Computed values

When a neutral Ga-on-S antisite in beta-GaS (P63/mmc) (32-atom cell) is calculated with r2SCAN+rVV10 (remark: doubtful: the moment doesn't fit the electron count, so bands are partly filled on this k-mesh), the net spin magnetization integrated over the cell is 0.667 Bohr magnetons and the max. atomic spin moment ms is 0.094 Bohr magnetons.

When W2MoS5Te (Cm) is calculated with PBE+D3(BJ), the lattice parameter a is 12.68 angstrom, the cell parameter along the b axis is 3.215 angstrom, the c is 9.755 angstrom, the ρ is 7.440 g/cm^3, the avg. NN distance rNN is 2.434 angstrom and the conventional unit cell angle β is 122.5 deg.

We ran rev-vdW-DF2 on SnGeSe2 (P21/m) and found that its E_f is -0.35 eV atom⁻¹.

As measured, WSSe (alloy, P63/mmc) has an optical gap of 1.77 eV (1 layer, micro-photoluminescence peak). When WSSe (P-3m1) is calculated with HSE06@PBE, the calculated lowest direct bandgap is 2.232 eV.

We ran PET-OMat-S (machine-learned potential) on a neutral Ge vacancy (site 1 of 5) in Si6Ge5Sn (P3m1) (36-atom cell, from the pure elements) and found that its E_f is 3.01 eV.

We ran SevenNet-0+D3(BJ) (machine-learned potential) on a sheet of Sb4PTe5 (middle pair) and found that its defect–defect interaction energy (negative if attractive) is -0.074 eV.

Measurements on MoS2 (2H monolayer, P63/mmc) find an ionisation energy of 6.02 eV (monolayer, UPS). We ran PBE+D2 on a sheet of 3R-MoS2 (R3m) (1 layer) and found that its VBM depth below vacuum is 5.91 eV.

When a (11-20)-oriented YAlO3 surface (R-3c) (8.0 Å film) is calculated with HSE06@PBE, the calculated lowest direct bandgap is 5.511 eV.

When ordered In0.6Ga0.4P0.6As0.4 (Imm2) is calculated with PET-MAD-S 1.6 (machine-learned potential), the frequency of the lowest Γ-point optical mode (negative values denote imaginary frequencies) is 47.43 cm⁻¹.

When ordered Sn0.5Si0.5O2 (C2221) is calculated with PBE, the calculated width of the largest electronic gap close to EF is 3.060 eV and the calculated energy gap between occupied and unoccupied states is 3.060 eV.

When Al replacing Ge (Al_Ge) (next to 1 Ge and 3 Si) in ordered Ge0.75Si0.25 (P63mc) (under -1.6% of biaxial strain in the (0001) plane, 16.7% Al) is calculated with PBE0 (remark: doubtful), the net spin magnetization integrated over the cell is 0.009 Bohr magnetons and the max. atomic spin moment ms is 0.002 Bohr magnetons.

We ran r2SCAN+D4 on a (11-20)-oriented Li4CaMgSi2 surface (R3m) (9.0 Å film) (remark: doubtful: it includes the strain energy of another functional's geometry) and found that its surface energy γ is 0.78 J m⁻².

When In5AlN4AsP (Cm) is calculated with PBE, the DOS within ~0.4 eV of EF is 0.071 states/eV per atom and the E_mix (ref. In5AlN4P2 and In5AlN4As2, both Cm) is -1.090 meV atom⁻¹.

We ran r2SCAN+rVV10 on a freestanding sheet of SnSTe (P3m1) (3 layers) and found that its DOS within ~0.2 eV of EF is 0.246 states/eV per atom.

We ran WC on a (111)-oriented fluorite-type CoSi2 surface (15.3 Å film) (remark: doubtful: it includes the strain energy of another functional's geometry) and found that its surface energy γ is 1.65 J m⁻².

We ran PBE on CsScBrCl2 (P4/mmm) and found that its E_f is -1.87 eV atom⁻¹.

When a (010)-oriented beta-NaFeO2-type LiInSe2 surface (8.6 Å film) is calculated with PBE+D3, the VBM depth below vacuum is 6.02 eV.

We ran PET-OMat-S (machine-learned potential) on a neutral Si monovacancy (V_Si) in C11b NbSi2 (27-atom cell, Si-rich) and found that its E_f is 2.70 eV.

When a neutral Pt monovacancy (V_Pt) in CoPt2Cu (Pmmm) (32-atom cell) is calculated with PBEsol, the DOS within ~0.4 eV of EF is 0.998 states/eV per atom, the spin polarization ratio near the Fermi energy is -49.42 %, the net spin magnetization integrated over the cell is 21.13 Bohr magnetons and the max. atomic spin moment ms is 2.023 Bohr magnetons.

We ran PBE on neutral antisite Sb on the P sublattice (Sb_P) in ordered In0.5Ga0.5P0.5Sb0.5 (P3m1) (under -2.4% of biaxial strain in the (0001) plane (on the ordered crystal's own axes), 36-atom cell, from the pure elements) and found that its E_f is 0.69 eV.

We ran MACE-MPA-0 (machine-learned potential) on ordered Ga0.5Al0.5As0.5P0.5 (Pmc21) and found that its V/N is 22.2 A^3/atom.

We ran EAM (force field) on a (11-20)-oriented CoAgAl surface (P3m1) (5.6 Å film) and found that its surface energy γ is 1.30 J m⁻².

We ran MACE-MPA-0 (machine-learned potential) on a neutral Mg monovacancy (V_Mg) (site 3 of 4) in ordered Mg2Ge0.5Si0.5O4 (Ima2) (28-atom cell, from the pure elements) and found that its E_f is 7.98 eV.

When the (11-20) surface of NaCaLaI6 (P312) (15.9 Å film) is calculated with PBE, the VBM depth below vacuum is 6.41 eV.